Computed values

crystal  space group  case  experimental value  theory  remark  result
NaAgSe  Cmme  -  -  PBEsol  -  bulk modulus 25 GPa
Kr  P63/mmc  at 3 GPa  Kr (solid, Fm-3m) at ambient pressure: band gap = 11.6 eV (single crystal)  rVV10  -  calculated smallest direct gap 7.024 eV
Mg3TaN3  Cmcm  -2% biaxial strain in the (100) plane  -  PBEsol  -  volume 12.7 Å³/atom
Na2ZnSiSe4  I-4  -  -  PET-OMAD-S (machine-learned potential)  -  formation energy -0.78 eV/atom
Na3Ag3Sb2  R-3m  -  -  r2SCAN  -  hole mass (harmonic mean over directions) 0.290 m_e
Ba3FeBi2O9  P-3m1  at 1.5 GPa  -  HSE06  -  density of states within about 0.4 eV of the Fermi level 0.060 states/eV per atom; spin polarisation near the Fermi level -38.20 %; largest spin moment on one atom 4.107 μB
PbBrI  P21/m  -  -  rVV10  -  lowest optical phonon at the zone centre (negative if imaginary) 16.40 cm⁻¹
LuCu2In  Fm-3m  on the lattice of LuAu2In  -  PBEsol  -  electron-phonon coupling constant λ 0.609; electrons' mean free path at 300 K 5.434 nm
Ga7P5As2  R3m  -  -  PBEsol  without LO-TO splitting  highest zone-center phonon frequency 379 cm-1
Mo3Ru  Immm  -  -  optPBE-vdW  -  density of states within about 0.2 eV of the Fermi level 0.998 states/eV per atom; mean Fermi velocity 4.086 10⁵ m/s
YCu3As2  P-3m1  -  -  r2SCAN  -  formation energy -0.57 eV/atom
Mn2Pt3  I4/mmm  -  -  PET-OMat-S (machine-learned potential)  not the ground state  shear modulus (Hill average) 66.45 GPa; Young's modulus (Hill average) 175.1 GPa; elastic constant C11 269.3 GPa; elastic constant C12 87.69 GPa; elastic constant C13 127.7 GPa; elastic constant C33 215.1 GPa
ordered Ta0.5Nb0.5PtPd4  C2/m  -  -  HSE06  -  density of states within about 0.4 eV of the Fermi level 0.418 states/eV per atom
Sc2CuO4  P4/ncc  -  -  HISS  not the ground state  largest spin moment on one atom 0.701 μB
V3PtN  Pm-3m  -  -  SevenNet-0 (machine-learned potential)  -  shear modulus (Hill average) 68.11 GPa; Young's modulus (Hill average) 186.6 GPa; elastic constant C11 359.4 GPa; elastic constant C12 179.5 GPa; elastic constant C44 56.48 GPa; Poisson's ratio (Hill average) 0.370
ordered Hf0.5Zr0.5V5  C2/m  -1.6% biaxial strain in the (001) plane  -  MACE-MPA-0 (machine-learned potential)  -  volume 14.8 Å³/atom
ZnTe  P6422  +1.2% biaxial strain in the (11-20) plane  unstrained ZnTe (F-43m): volume = 28.22 Å³/atom (diffraction)  r2SCAN  -  volume 26.3 Å³/atom
Cs3CuF6  P-1  -  -  PBEsol  -  lowest optical phonon at the zone centre (negative if imaginary) 32.54 cm⁻¹
ZrTe2S6  C2/m  -  -  rVV10  -  formation energy -0.58 eV/atom
SrAu2O2  I41/amd  -  -  r2SCAN+D4  -  volume 17.3 Å³/atom
CaAl2S4  R-3m  -  CaAl2S4 (Fddd): band gap = 4.83 eV (single crystal, 13 K, optical absorption)  PBEsol+D3(BJ)  -  calculated smallest direct gap 1.655 eV
Mo3S5Te  Cm  -  -  LDA  -  hole mass (harmonic mean over directions) 0.883 m_e
Cd3Al2GaSb3Te3  Cm  -  -  PBEsol  -  mean electron effective mass 0.05 m_e
Ca2Pb3O8  C2/m  at 10 GPa  -  r2SCAN  -  static dielectric constant 10.0
Ti3S3Se2Te  R3  -  -  PBEsol+DMFT  -  largest lasting moment of a d shell in the paramagnet 0.040 μB; largest instantaneous moment of a d shell 1.478 μB; mass enhancement of the quasiparticles 1.111
ordered Sn0.5Ge0.5O  P4mm  -  -  RPA@r2SCAN  doubtful: the cell and its end members may not have kept one structure  energy of mixing from SnO and GeO in the P4/nmm structure 18.51 meV/atom
ordered IrPTe0.5S0.5  P21  -  -  PBEsol  -  hole mass (harmonic mean over directions) 0.464 m_e; shear modulus (Hill average) 112.2 GPa; Young's modulus (Hill average) 280.6 GPa; highest zone-centre vibration of the computed cell 431.3 cm⁻¹; energy of mixing from IrPTe and IrPS in the P213 structure 91.47 meV/atom; Poisson's ratio (Hill average) 0.250
CaAl2As2  R-3m  -  -  PBEsol  -  volume 23.0 Å³/atom
Ca2PtIn  P4/mmm  -  -  LDA  -  volume 22.6 Å³/atom
Sc2S3  R-3c  -  Sc2S3 (Fddd): band gap = 2.8 eV  GW (G₀W₀@r2SCAN)  -  calculated band gap 3.07 eV
Hf2CN  Pnnm  -  -  GAM  -  density of states within about 0.2 eV of the Fermi level 0.368 states/eV per atom
Cu2HgZrSe2Te2  Fmm2  -1% biaxial strain in the (100) plane  -  r2SCAN  without LO-TO splitting  highest zone-center phonon frequency 261 cm-1